Computed values

Formula, Space group, System, Theory, Atomic volume [Å3/atom], measured
Al6TaW, "C2/m, No. 12", -, PET-OMAD-S (machine-learned potential), 15.2, -
B1 OZn, -, -, DFT-PBEsol, 9.8, OZn (P63mc): volume 11.80 Å³/atom (diffraction)
hexagonal LiO, P63/mmc, -0.75% biaxial strain in the (0001) plane, DFT-r2SCAN, 8.1, unstrained LiO (P63/mmc): volume 8.47 Å³/atom (diffraction)
GeS2Sb2Te2, "R3m, No. 160", -, DFT (LDA), 25.3, -
B3Ni4O10Sb, "Cm, No. 8", -, PBE+U, 10.4, -
TaWMoP3, P3m1, -, PET-OMAD-S (machine-learned potential), 14.6, -
AuCdPb8, C222, -, DFT-PBEsol, 28.9, -
Al2Ni2O6Sr, "I4/mcm, No. 140", -, PBE+U, 14.3, -